Computed values

## tetragonal Hf6IrPt2 (I4/mmm, #139)
r2SCAN results
formation enthalpy: -0.77 eV per atom

## cubic F6FeSc (Fm-3m, #225)
r2SCAN results
formation enthalpy: -3.42 eV per atom

## tetragonal As2LaPt2 (P4/nmm, #129)
r2SCAN results
total magnetic moment per atom: 0.00 μ_B/atom

## Co6NiPt (Fm-3m)
r2SCAN results
total magnetic moment per atom: 1.59 μ_B/atom

## tetragonal La3SbSe2Zr2 (P4/mmm, #123)
PBE results
theoretical density: 6.64 g/cm3
decomposition energy ΔEd (compound minus competing phases): 157 meV/atom
cohesive energy of the solid: 5.29 eV per atom
total DOS at the Fermi energy: 0.84 per eV per atom

## GdFe3NiB4 (Pmn21)
r2SCAN results
rigidity modulus: 79 GPa
E: 206 GPa

## NaCuAs2O6 (R3)
r2SCAN results
theoretical density: 4.86 g/cm3
decomposition energy ΔEd (compound minus competing phases): 68 meV/atom
cohesive energy of the solid: 4.08 eV per atom

## ZrNiAl-type RuScSi
r2SCAN results
theoretical density: 6.28 g/cm3
decomposition energy ΔEd (compound minus competing phases): -89 meV/atom
cohesive energy of the solid: 5.97 eV per atom
total DOS at the Fermi energy: 0.21 per eV per atom

## tetragonal Li2N4WZr (I-4, #82)
HSE06 results
calculated direct gap Eg^dir: 3.53 eV

## Ca2V2O7 (C2/m)
r2SCAN results
theoretical density: 3.02 g/cm3
decomposition energy ΔEd (compound minus competing phases): -47 meV/atom
cohesive energy of the solid: 6.05 eV per atom

## Li2Zn(CO3)2 (R-3)
r2SCAN+rVV10 results
total magnetic moment per atom: 0.00 μ_B/atom

## Li2BaSnS4 (I-42m)
HSE06 results
calculated band-gap energy: 3.51 eV
experiment: band gap = 3.07 eV (powder)

## triclinic FeMnSe4Tl3 (P1, #1)
r2SCAN results
theoretical density: 6.45 g/cm3
decomposition energy ΔEd (compound minus competing phases): 24 meV/atom
cohesive energy of the solid: 3.26 eV per atom

## orthorhombic LuNO4 (Aem2, #39)
HSE06 results
calculated band-gap energy: 4.51 eV

## ReOs3 (P63/mmc)
PBE results
K0: 395 GPa

## rhombohedral BBe2F2KO3 (R32, #155)
r2SCAN results
theoretical density: 2.44 g/cm3
decomposition energy ΔEd (compound minus competing phases): -26 meV/atom
cohesive energy of the solid: 5.81 eV per atom
experiment: density = 2.4 g/cm³ (single crystal)